DFT results

Nb2ZrN3 [I4/mmm, no. 139] / DFT-PBE / E_form: -1.22 eV per atom
AlGaIn2Sb4 [R3m, no. 160] / DFT-r2SCAN / E_form: -0.22 eV per atom
cubic potassium niobate / SevenNet-l3i5 (machine-learned potential) / E_form: -2.44 eV per atom [measured: KNbO3 (orthorhombic perovskite, Amm2): formation enthalpy = -1336 kJ/mol (powder, 298 K, oxide melt solution calorimetry with thermochemical cycle)]
HfVCN [R3m] / SCAN (remark: doubtful: it includes the strain energy of another functional's geometry) / E_form: -1.17 eV per atom
Cd3Zn3S5Se [P3m1] / DFT-PBEsol / E_form: -0.67 eV per atom
IrWO4 [Pmmm, no. 47] / DFT-PBE / E_form: -1.30 eV per atom
SnBiPd2 [P-6m2, no. 187] / PET-OMAD-S (machine-learned potential) / E_form: -0.42 eV per atom
Ni2PdPt [P4mm, no. 99] / PET-OMat-S (machine-learned potential) / E_form: -0.02 eV per atom
BiSbS3, ultrathin sheet / SevenNet-l3i5 (machine-learned potential) / E_form: -0.29 eV per atom
Fe2PtNi [P4mm] / DFT-PBEsol / E_form: -0.09 eV per atom
AlGaIn2S6 [P-6m2, no. 187] / MACE-MPA-0 (machine-learned potential) / E_form: -0.62 eV per atom
Hg3AsBi [Cmme, no. 67] / AM05 (remark: doubtful: it relaxed to a cell whose proportions differ from the given one's by over 8%) / E_form: 0.12 eV per atom
Al8Ga8Fe7Dy6 [I4/mmm, no. 139] / DFT-PBE / E_form: -0.35 eV per atom
GeSb2Se4 [I-4m2, no. 119] / DFT-PBEsol / E_form: -0.17 eV per atom
Zn3BeS4 [P3m1, no. 156] / DFT-PBEsol / E_form: -0.85 eV per atom
NiCo2RuSi8 [P2/m, no. 10] / MACE-MPA-0 (machine-learned potential) / E_form: -0.41 eV per atom
GaIn4Sb5 [I-4m2, no. 119] / DFT-PBE / E_form: -0.12 eV per atom
LiSb2 [Cmcm, no. 63] / PET-MAD-S 1.6 (machine-learned potential) / E_form: -0.21 eV per atom
CrFeAsO5 [C2/c, no. 15] / PBE+U / E_form: -1.88 eV per atom
Nb2HfN3 [P2/m, no. 10] / WC / E_form: -1.64 eV per atom
V2S2SeTe [P3m1, no. 156] / PBE+D3(BJ) / E_form: -0.72 eV per atom
GeZrN2 [P-6m2, no. 187] / PET-OMAD-S (machine-learned potential) / E_form: -0.52 eV per atom
zinc metastannate (ZnSnO3) [C2/m, no. 12] / DFT-PBEsol / E_form: -1.60 eV per atom
MnCoLuO4 [R3m, no. 160] / WC (remark: doubtful: it includes the strain energy of another functional's geometry) / E_form: -2.14 eV per atom